DFT results

* SrLaAgSeTe2 (Cmcm): PET-OMat-S (machine-learned potential) mean atomic volume 31.1 Å^3/atom
* WMo3Te8 (Imm2): r2SCAN+rVV10 formation enthalpy -0.25 eV per atom
* Pd3Zn (Pm-3m), biaxially strained by -0.75% in the (001) plane: PET-OMAD-S (machine-learned potential) mean atomic volume 14.2 Å^3/atom
* ClF5Pb2 (I4mm): vdW-DF (remark: doubtful: it relaxed to a cell whose proportions differ from the given one's by over 8%) m_e* 2.88 m_e
* CaGaSi (Pmmm): r2SCAN meta-GGA formation enthalpy -0.53 eV per atom
* BaBr4Cl4Sr3 (I4mm): DFT (PBEsol) (remark: without LO-TO splitting) highest optical phonon frequency at Γ 182 cm^-1
* full-Heusler AlCo2Mn: r2SCAN+rVV10 net magnetic moment μ 1.03 μB/atom [observed: saturation moment per atom = 1.002 μB (polycrystal, 4.2 K, magnetisation at 70 kOe)]
* Al2GaN3 (I-4m2), under an applied pressure of 6 GPa: r2SCAN meta-GGA computed bandgap energy 3.83 eV [observed: Al2GaN3 (alloy, P63mc): band gap = 4.87 eV (film, optical transmittance and reflectance)]
* AlBa2GaPb2Zn4 (Amm2): BEEF-vdW mean atomic volume 26.4 Å^3/atom
* BrK2N3 (P4/mbm): PET-OMat-S (machine-learned potential) G_H 10.25 GPa, Hill-averaged Young's modulus 25.70 GPa, elastic stiffness constant C11 41.39 GPa, elastic stiffness constant C12 26.00 GPa, elastic stiffness constant C13 -7.40 GPa, elastic stiffness constant C33 53.49 GPa
* Hf2ZrVZn2Ga2 (C222): PET-OMat-S (machine-learned potential) bulk elastic modulus 108 GPa
* NaSrAlF6 (P312): HSE06 hybrid DFT (remark: doubtful: two programs disagree under PBEsol; without LO-TO splitting) highest optical phonon frequency at Γ 556 cm^-1